Ag2HgGeS4 (space group I-42m), -3% biaxial strain in the (001) plane by PET-OMAD-S (machine-learned potential) → cell volume per atom 22.0 A^3/atom
zircon-type LuVO4 (space group I41/amd) by DFT (LDA) → cell volume per atom 12.3 A^3/atom; vs measured: volume 12.80 Å³/atom (298 K, diffraction)
CoGaNi<sub>2</sub> (space group P4/mmm, no. 123), -1% [001] uniaxial strain by DFT-PBEsol → cell volume per atom 11.0 A^3/atom
AuLaSi (space group P6<sub>3</sub>mc, no. 186) by DFT-HSE06 → cell volume per atom 23.3 A^3/atom
Al<sub>2</sub>CaMg<sub>2</sub>N<sub>4</sub> (space group Cm, no. 8) by DFT-PBEsol → cell volume per atom 12.0 A^3/atom
Cl<sub>2</sub>CsK (space group R-3m, no. 166) by MACE-MPA-0 (machine-learned potential) (remark: doubtful: it relaxed to a cell whose proportions differ from the given one's by over 8%) → cell volume per atom 59.1 A^3/atom
CInNbTa (space group P-6m2, no. 187) by DFT-r2SCAN → cell volume per atom 15.7 A^3/atom
Be2Ge2P3Sb (space group C2) by DFT-PBEsol → cell volume per atom 19.0 A^3/atom
CuTa (space group P4/nmm, no. 129) by DFT-HSE06 → cell volume per atom 15.2 A^3/atom
SbTiV<sub>2</sub> (space group P4<sub>2</sub>/mmc, no. 131) by DFT-HSE06 → cell volume per atom 15.4 A^3/atom
BaSrCaRuO6 (space group I-4) by SevenNet-l3i5 (machine-learned potential) → cell volume per atom 14.6 A^3/atom
Ge<sub>3</sub>O<sub>6</sub>Sn (space group R3, no. 146), under an applied pressure of 1 GPa by SCAN+rVV10 → cell volume per atom 13.8 A^3/atom
cubic perovskite NiO<sub>3</sub>Sr by PET-OMat-S (machine-learned potential) → cell volume per atom 11.9 A^3/atom
half-Heusler BiCoZr by optB88-vdW → cell volume per atom 20.0 A^3/atom
Heusler AlRu<sub>2</sub>Ta by DFT-r2SCAN → cell volume per atom 14.6 A^3/atom
LiMgHgBi (space group F-43m) by DFT-r2SCAN → cell volume per atom 22.8 A^3/atom